Computed values

We ran r²SCAN-L on In3Al3P5Sb [P3m1] and found that its density of states within about 0.4 eV of the Fermi level is 0.070 states/eV per atom.

When the (10-10) surface of CeAgPb [P63mc] (4.2 Å film) is calculated with SCAN+rVV10, the net moment is 0.53 μB per atom.

When P replacing Se (PSe) (site 4 of 5) in Hf4ZrS5Se5 [P3m1] (substituted fraction x = 1/15) is calculated with r²SCAN+D3(BJ) (remark: doubtful), the net spin moment of the cell is 0.139 μB and the largest spin moment on one atom is 0.033 μB.

We ran r2SCAN on Ti4Ag3Au3 [Cmmm] and found that its density of states within about 0.4 eV of the Fermi level is 0.662 states/eV per atom, its spin polarisation near the Fermi level is 25.42 % and its largest spin moment on one atom is 0.742 μB.

When LaY3Sn4 [Cm] is calculated with PBEsol, the density of states within about 0.4 eV of the Fermi level is 0.624 states/eV per atom, the shear modulus (Hill average) is 34.86 GPa, the Young's modulus (Hill average) is 89.49 GPa, the highest zone-centre vibration of the computed cell is 176.4 cm⁻¹, the energy of mixing from LaSn and YSn in the Cmcm structure is 17.86 meV/atom and the Poisson's ratio (Hill average) is 0.283.

We ran r2SCAN on P replacing O (PO) in ilmenite-type calcium metastannate (substituted fraction x = 1/24) and found that its net spin moment of the cell is 1 μB and its largest spin moment on one atom is 0.494 μB.

We ran PBEsol on the (001) MgB2C2 surface [Pnnm] (5.5 Å thick layer) and found that its calculated smallest direct gap is 1.211 eV.

We ran PBEsol on H2InPO5 [P-1] and found that its volume is 10.4 Å³ per atom. Experiment gives it a volume of 10.28 Å³/atom (diffraction).

We ran r2SCAN on P replacing C (PC) (next to 6 Ta) in Zr2Ta2MoC5 [Cm] (substituted fraction x = 1/15) and found that its substitution energy is 1.25 eV.

When Zn3Ga2Ge3N8 [P-4] is calculated with PET-OMat-S (machine-learned potential), the elastic constant C44 is 131.4 GPa and the Poisson's ratio (Hill average) is 0.251.

When the (110) CaZnP surface [C2/m] (3.7 Å thick layer) is calculated with PBEsol+U (remark: doubtful: it includes the strain energy of another functional's geometry), the surface energy is 0.98 J/m².

We ran PBEsol on the (100) surface of Zr2IrPtSi2 [Pmn21] (7.8 Å film) and found that its work function is 4.48 eV.